DFT results

(11-20) InBP$_{2}$ surface (P3m1, trigonal), 5.5 Å film
functional: LDA
remark: doubtful
workfunction: 5.19 eV

AuNi$_{2}$Ir (Pmmm, orthorhombic)
functional: LDA
magnetic moment: 0.00 μB per atom

(100) rutile stannic oxide surface, 9.5 Å film
functional: GGA-PBEsol
theoretical bandgap energy: 1.56 eV
observed: bulk SnO2 (P42/mnm): band gap = 3.6 eV (bulk)

(11-20) ordered Ga$_{0.5}$Al$_{0.5}$N surface (P3m1, trigonal), 9.4 Å film
functional: GGA-PBEsol
conduction band minimum below the vacuum level: 3.54 eV

(001) rock salt titanium mononitride surface (Fm-3m, cubic), 10.6 Å film
functional: GGA-PBE
mean NN distance: 2.082 Å
separation of the film's two opposite outermost atomic planes: 8.637 Å
minimum nearest-neighbour distance: 2.014 Å

barium titanium trisulfide (Pm-3m, cubic)
functional: GGA-PBEsol
mean atomic volume: 21.5 A^3/atom
observed: BaTiS3 (P63/mmc): volume = 22.92 Å³/atom (diffraction)

ordered In$_{0.5}$Al$_{0.5}$Sb (P3m1, trigonal), neutral Al on the Sb site (site 6 of 6), 36-atom cell
functional: GGA-PBEsol
mean radial displacement of the defect's first coordination shell (positive outward): -0.130 Å
maximum displacement of a host atom from its unrelaxed position: 0.233 Å

NbW2Mo2 (Fmmm)
functional: MACE-MPA-0 (machine-learned potential)
remark: without LO-TO splitting
highest Γ-point phonon frequency: 218 cm-1

Al$_{4}$In$_{4}$AsP$_{3}$Sb$_{4}$ (R3m, rhombohedral)
functional: GGA-PBE
formation energy from the elements: -0.22 eV/atom

ordered Mo$_{0.5}$W$_{0.5}$Se$_{2}$ (P-6m2, hexagonal), neutral H interstitial defect, 24-atom cell
functional: HSE03
theoretical maximum gap around the Fermi energy: 0.639 eV
theoretical HOMO-LUMO energy gap ΔE$_{HL}$: 0.000 eV
observed: Mo0.5W0.5Se2 (monolayer, P63/mmc): optical gap = 1.65 eV (monolayer, 12 K, photoluminescence)

SnGe7Si4 (P3m1), neutral Ge-on-Si antisite (site 1 of 4), 36-atom cell, from the pure elements
functional: GGA-PBEsol
formation enthalpy: -0.07 eV

tetragonal gamma-lithium metaaluminate
functional: GGA-PBEsol
mean atomic volume: 10.5 A^3/atom
observed: volume = 10.43 Å³/atom (345 K, diffraction)

aluminum trifluoride (Pm-3m, cubic), neutral F-site vacancy, 32-atom cell
functional: r²SCAN
remark: doubtful
total spin magnetic moment of the cell: 1 Bohr magnetons

W$_{3}$NbS$_{2}$Se$_{6}$ (P1, triclinic)
functional: GGA-PBEsol
remark: doubtful
density of states within about 0.4 eV of the Fermi energy: 0.271 states/eV per atom

Mg$_{2}$NaKF$_{6}$ (P4/mmm, tetragonal), Cs-for-K substitution, 1 in 4
functional: HSE06@PBE
theoretical maximum gap around the Fermi energy: 8.807 eV
theoretical HOMO-LUMO energy gap ΔE$_{HL}$: 8.807 eV

ordered BiBr$_{1.5}$I$_{1.5}$ (Cm, monoclinic), two-dimensional structure, 1 layer
functional: PBE0@PBE
theoretical minimum direct band gap: 4.308 eV

(11-20) CdPbSSe surface (R3m, rhombohedral), 10.6 Å film
functional: r²SCAN
conduction band minimum below the vacuum level: 3.50 eV

1T-SnSSe, two-dimensional structure, 4 layers
functional: LDA
remark: doubtful
conduction band minimum below the vacuum level: 5.95 eV

MoWMgCaO8 (I-4, tetragonal)
functional: HSE06@PBE
theoretical bandgap energy: 4.93 eV

PtNiSi2 (Pmn21), (100) surface, 5.3 Å film
functional: GGA-PBEsol
workfunction: 4.64 eV

Sr3ZrHfSnO9 (Amm2)
functional: GGA-PBEsol
mean interatomic distance between hafnium and its 6 nearest neighbouring atoms: 2.046 Å

orthorhombic CsPbBr3 (Pnma), (010) surface, 9.1 Å film
functional: HSE
ionization energy: 6.50 eV
observed: CsPbBr3 (Pnma): ionisation energy = 5.91 eV (film, UPS)

Ba2SrCaTi4O12 (I4/mmm)
functional: MACE-MPA-0 (machine-learned potential)
mean atomic volume: 12.6 A^3/atom

B1 hafnium mononitride, neutral B interstitial defect, 32-atom cell
functional: GGA-PBE
density of states within about 0.4 eV of the Fermi energy: 0.259 states/eV per atom